Calculated properties

When GaV4Ge [P4/mmm] ((001) in-plane biaxial strain of +2%) is calculated with SevenNet-l3i5 (machine-learned potential), the volume is 14.2 Å³ per atom.
We ran DFT-r2SCAN on W3Nb2 [R-3m] and found that its density is 14.79 g/cm³, its mean distance to the nearest neighbour is 2.772 Å, its lattice constant a is 4.540 Å, its lattice constant c is 13.92 Å and its mean distance from the Nb site to its 8 nearest neighbours is 2.783 Å.
When Sr2TlKBr6 [R3] is calculated with PET-MAD-S 1.6 (machine-learned potential), the lowest optical phonon at the zone centre (negative if imaginary) is 36.07 cm⁻¹.
When Sn4TiHf [I422] is calculated with DFT-HSE06, the calculated band gap is 0.00 eV.
We ran mBJ on cubic perovskite BaSiO3 [Pm-3m] and found that its calculated band gap is 2.85 eV.
When Nb4Ta3Sc [P4/mmm] is calculated with DFT-r2SCAN, the calculated band gap is 0.00 eV.
We ran DFT-PBEsol on SiC [P3m1] (uniaxial strain ε = -3% along [11-20]) (remark: without LO-TO splitting) and found that its highest zone-center phonon is 935 cm⁻¹. Experimentally, unstrained SiC (3-layer polytype, F-43m) has a highest zone-centre phonon of 795 cm⁻¹ (Raman).
We ran DFT-r2SCAN on Y2PtZn [Amm2] and found that its density of states within about 0.2 eV of the Fermi level is 0.753 states/eV per atom, its mean Fermi velocity is 3.377 10⁵ m/s, its Drude plasma energy (mean over directions) is 3.612 eV and its resistivity times mean free path, ρλ (mean over directions) is 16.27 10⁻¹⁶ Ω m².